Computed values

[LDA (VWN)] A15 AlMo3 (#223), biaxially strained by +2.4% in the (001) plane: density of electronic states g(E) within roughly 0.2 eV on either side of the Fermi level = 0.470 states/eV per atom
[HSEsol] Cu2GaAlO4 (Pnnm), -1.5% biaxial strain in the (001) plane: theoretical lowest direct band-gap energy E_dir = 3.204 eV
[PW91] InAl3Sb4 (Pmm2): theoretical E_gap = 0.69 eV
[GGA-PBEsol] rutile TiO2 (P42/mnm), -3% biaxial strain in the (001) plane: average volume per atom = 10.0 A^3/atom [measured: unstrained TiO2 (P42/mnm): volume 10.39 Å³/atom (300 K, diffraction)]
[PET-OMat-S (machine-learned potential)] IrNi3Si4 (Cc), +1.6% uniaxial strain along [001]: average volume per atom = 12.9 A^3/atom
[GGA-PBEsol] ordered CdIn0.5Ga1.5O4 (#166), biaxially strained by +2.4% in the (0001) plane: unit-cell parameter a = 6.280 angstrom, lattice constant c = 15.28 angstrom, density = 6.462 g/cm3, average nearest-neighbor distance ⟨d_NN⟩ = 2.066 angstrom, shortest Cd–neighbor distance in the first coordination shell = 2.180 angstrom, d_max from Cd to its first coordination shell = 2.186 angstrom
[SevenNet-0 (machine-learned potential)] GaB3As2Sb2 (#156) (remark: without LO-TO splitting): maximum zone-center phonon frequency (no LO-TO splitting) = 603 1/cm
[rev-vdW-DF2] MoSeTe (Pm), -0.8% biaxial strain in the (001) plane (remark: doubtful): electron band mass = 0.53 mₑ